Cs2LiAgCl4 (P4mm)
functional: PET-OMat-S (machine-learned potential)
atomic volume: 31.4 A^3/atom

α-Ga4GeO8 (C2/m)
functional: revPBE+D3
atomic volume: 11.3 A^3/atom
experiment: volume 10.84 Å³/atom (diffraction)

Fe7Ni (C2/m), [100] axis strained uniaxially by +1.6%
functional: EAM (force field)
atomic volume: 11.6 A^3/atom

MoOs2Al (Fm-3m)
functional: DFT (PBE)
atomic volume: 14.4 A^3/atom

In3GaAlN5 (R3m)
functional: DFT (PBE)
atomic volume: 14.1 A^3/atom

GeSc2Se2Te2 (Imm2)
functional: DFT (PBE)
atomic volume: 26.7 A^3/atom

ordered Cd0.75Zn0.25S (P-43m), P = 1.5 GPa
functional: DFT-LDA
atomic volume: 22.1 A^3/atom

LiBiHf2O6 (P4/mmm)
functional: SevenNet-l3i5 (machine-learned potential)
atomic volume: 13.7 A^3/atom

Ba2BiNbO6 (P4/mmm)
functional: MACE-MPA-0 (machine-learned potential)
atomic volume: 16.4 A^3/atom

A-lanthana
functional: DFT (PBEsol)
atomic volume: 16.0 A^3/atom
experiment: La2O3 (Ia-3): volume 18.62 Å³/atom (diffraction)

C15 NbCr2, (111)-plane biaxial strain: -2%
functional: PET-OMat-S (machine-learned potential)
atomic volume: 13.8 A^3/atom
experiment: unstrained NbCr2 (Fd-3m): volume 14.13 Å³/atom (diffraction)

Ta2NbSi6 (C222)
functional: MACE-MPA-0 (machine-learned potential)
atomic volume: 14.5 A^3/atom

MgGaAlSe4 (I-4), P = 1 GPa
functional: AM05
atomic volume: 24.8 A^3/atom

GeTeSe4 (Cmmm), P = 6 GPa
functional: PET-OMAD-S (machine-learned potential)
atomic volume: 23.9 A^3/atom

ordered Mg0.375Zn0.625O (Imm2), (010)-plane biaxial strain: +0.75%
functional: rigid-ion Morse (force field)
atomic volume: 12.4 A^3/atom

Cu2PbSnS5 (P3m1), P = 2 GPa
functional: rev-vdW-DF2
atomic volume: 18.7 A^3/atom

ordered Ga0.25Al0.75Sb (Cm)
functional: DFT (PBEsol)
atomic volume: 29.2 A^3/atom

B2 lithium chloride
functional: r2SCAN+D4
atomic volume: 17.2 A^3/atom
experiment: LiCl (Fm-3m): volume 17.00 Å³/atom (diffraction)

spinel mercury chromium sulfide, [110] axis strained uniaxially by -1%
functional: DFT (PBEsol)
atomic volume: 18.7 A^3/atom

ordered Zr0.5Ti0.5Si (Pmmn)
functional: PET-OMat-S (machine-learned potential)
atomic volume: 16.7 A^3/atom

palladium (Pd) (Fm-3m)
functional: GFN1-xTB (tight binding)
atomic volume: 15.8 A^3/atom
experiment: volume 14.71 Å³/atom (diffraction)

ordered Mg0.2Cd0.8Te (Imm2)
functional: DFT (PBE)
atomic volume: 35.9 A^3/atom

Si3Ge5 (Pmm2)
functional: GFN1-xTB (tight binding)
atomic volume: 23.4 A^3/atom

InAuSe (Cmme)
functional: SevenNet-l3i5 (machine-learned potential)
remark: doubtful: it relaxed to a cell whose proportions differ from the given one's by over 8%
atomic volume: 35.3 A^3/atom

NaLiBi2O6 (R3)
functional: DFT (PBEsol)
atomic volume: 13.5 A^3/atom

CdAuSb (P4/nmm)
functional: r2SCAN+rVV10
atomic volume: 24.8 A^3/atom

ordered SnS0.25Se0.75 (Pmm2)
functional: r2SCAN+rVV10
atomic volume: 26.5 A^3/atom

fcc iridium (Fm-3m)
functional: DFT (r2SCAN)
atomic volume: 14.3 A^3/atom
experiment: volume 14.15 Å³/atom (diffraction)

Ba3Zr2HfO9 (P-3m1)
functional: SevenNet-l3i5 (machine-learned potential)
atomic volume: 15.2 A^3/atom

TiTaW2N4 (P3m1), at 1.5 GPa
functional: DFT (PBE)
atomic volume: 12.2 A^3/atom

orthorhombic potassium niobate, (100)-plane biaxial strain: -1.5%
functional: PET-OMat-S (machine-learned potential)
atomic volume: 13.4 A^3/atom
experiment: unstrained KNbO3 (Amm2): volume 12.94 Å³/atom (diffraction)

Bi3SbSeTe5 (Cm)
functional: GFN1-xTB (tight binding)
atomic volume: 29.5 A^3/atom